DFT results

## Cs2Ba3(P2O7)2 (P2_12_12_1, #19)
DFT (PBEsol) results
lattice constant a: 8.947 Å
lattice constant b: 9.625 Å
lattice constant c: 18.675 Å
expt.: a = 9.017, b = 9.606, c = 18.689 Å (296 K, diffraction, on the paper's own axes)

## tungsten tetrachloride oxide (I4, #79)
optB88-vdW results
lattice constant a: 8.462 Å
lattice constant c: 3.905 Å
expt.: a = 8.463, c = 3.989 Å (tetragonal, X-ray powder diffraction)

## PtHg2 (P4/mmm)
OFR2 results
lattice constant a: 4.734 Å
lattice constant c: 2.933 Å
expt.: a = 4.675, c = 2.918 Å (PtHg2 type, tetragonal)

## dimagnesium silicide (Fm-3m, #225)
B3LYP results
lattice constant a: 6.363 Å
expt.: a = 6.35 Å (β (antifluorite), precipitate in Al alloy matrix)

## copper
HSE06+D3 results
lattice constant a: 3.547 Å
expt.: a = 3.614 Å

## α-Bi2O2(SeO3) (Aem2, #39)
DFT (PBE) results
lattice constant a: 11.691 Å
lattice constant b: 16.716 Å
lattice constant c: 5.572 Å
expt.: a = 11.425, b = 16.244, c = 5.487 Å (293 K, diffraction, on the paper's own axes)

## B2 GdRh
r2SCAN+D3 results
lattice constant a: 3.424 Å
expt.: a = 3.44 Å (CsCl type)

## KInSe2 (C2/c, #15)
optB88-vdW results
lattice constant a: 11.542 Å
lattice constant b: 11.525 Å
lattice constant c: 15.643 Å
cell angle β: 99.86 degrees

## pyrophanite (manganese metatitanate) (R-3, #148)
optB88-vdW results
lattice constant a: 5.123 Å
lattice constant c: 14.230 Å
expt.: a = 5.137 Å (ilmenite, 298 K)

## Cu2ZnGeSe4 (I-4)
HSE06+D3 results
lattice constant a: 5.549 Å
lattice constant c: 10.969 Å
expt.: a = 5.603, c = 11.045 Å (kesterite)

## calcium metavanadate (C2/m, #12)
r2SCANh results
lattice constant a: 10.121 Å
lattice constant b: 3.631 Å
lattice constant c: 7.109 Å
cell angle β: 103.41 degrees
expt.: a = 10.049, b = 3.671, c = 7.033 Å (powder XRD, on the paper's own axes)

## niobium(V) bromide (P-1, #2)
rVV10 results
lattice constant a: 6.491 Å
lattice constant b: 7.073 Å
lattice constant c: 9.659 Å
cell angle α: 108.64 degrees
cell angle β: 90.82 degrees
cell angle γ: 116.32 degrees